DFT results

| Formula | Space group | Case | Functional | Volume [Å³/atom] | experiment |
|---|---|---|---|---|---|
| potassium tellurate(VI) (K2TeO4) | I4/mmm | - | SCAN+rVV10 | 14.7 | K2TeO4 (Pnma): volume = 18.52 Å³/atom (diffraction) |
| HfTe | P4/nmm | - | rVV10 | 25.8 | - |
| Y2ZrCu3 | P-3m1 | - | PET-OMat-S (machine-learned potential) | 19.7 | - |
| silicon ditelluride (SiTe2) | Ibam | (001)-plane biaxial strain: +0.75% | LDA | 31.4 | - |
| Hf4TaW3Si4 | I-42m | (001)-plane biaxial strain: -0.75% | HISS | 16.7 | - |
| W2Ni4Al3Ge3 | I4/mmm | - | HSE06 | 13.0 | - |
| RbZnSb | F-43m | - | PBEsol | 29.5 | - |
| D022 vanadium trialuminide | I4/mmm | -0.8% [100] uniaxial strain | LDA | 14.0 | - |
| Ca2OsO6 | P-3 | - | r2SCAN | 11.7 | - |
| Ta4NbMoC3 | P3m1 | - | PBEsol | 13.4 | - |
| Ti2ZrVGe2 | P-4m2 | - | HSE06 | 16.7 | - |
| lead monotelluride (PbTe) | P6_3/mmc | - | r2SCAN | 35.4 | PbTe (Fm-3m): volume = 33.60 Å³/atom (diffraction) |
| YZr3Al8 | P3m1 | - | PBEsol | 17.9 | - |
| Nd2Ir3Pt | R-3m | - | MACE-MPA-0 (machine-learned potential) | 19.2 | - |
| TaVWRu | P4mm | - | PBEsol | 14.9 | - |
| NaRa2O6Br | Fm-3m | - | PBEsol | 14.3 | - |
| Cs2TiBr4Cl2 | I4/mmm | - | MS1 | 35.9 | - |
| V4N2AsSb | P-6m2 | - | HSE03 | 12.3 | - |
| ordered Cd0.25Hg0.25Zn0.5Te0.5Se0.5 | P2 | - | MACE-MPA-0+D3(BJ) (machine-learned potential) | 28.7 | - |
| ordered Mg0.5Hg0.5SnAs1.5P0.5 | P1 | (001)-plane biaxial strain: +0.75% | LDA | 26.4 | - |
| chalcopyrite CdSnAs2 | I-42d | - | vdW-DF2 | 32.3 | - |
| MgZnIn4O8 | F-43m | -2.25% uniaxial strain along [111] | r2SCAN | 12.6 | - |
| BaHfBi2 | R-3m | (0001)-plane biaxial strain: +2% | r2SCAN | 35.0 | - |
| InHBr | Immm | - | LDA | 22.8 | - |
| copper(I) arsenide (Cu3As) | Pm-3m | - | PET-OMAD-S (machine-learned potential) | 22.9 | Cu3As (P-3c1): volume = 13.48 Å³/atom (diffraction) |
| indium metal (In) | Im-3m | - | SevenNet-l3i5 (machine-learned potential) | 27.8 | In (I4/mmm): volume = 26.02 Å³/atom (diffraction) |
| LiZrCu4 | F-43m | - | optB88-vdW | 14.2 | - |
| Hg2GeSiAs4 | I-4 | -2% uniaxial strain along [001] | PBEsol+D3 | 23.8 | - |
| HfSe | P4/nmm | - | HSE06+D3(BJ) | 18.6 | - |
| ordered Cd0.75Zn0.25Se | P3m1 | - | LDA | 26.1 | - |
| ordered Zn0.25Cd0.25Hg0.5Se0.25S0.5Te0.25 | Pm | - | r2SCAN | 27.1 | - |
| TaV3In2C2 | P3m1 | - | PBEsol | 13.6 | - |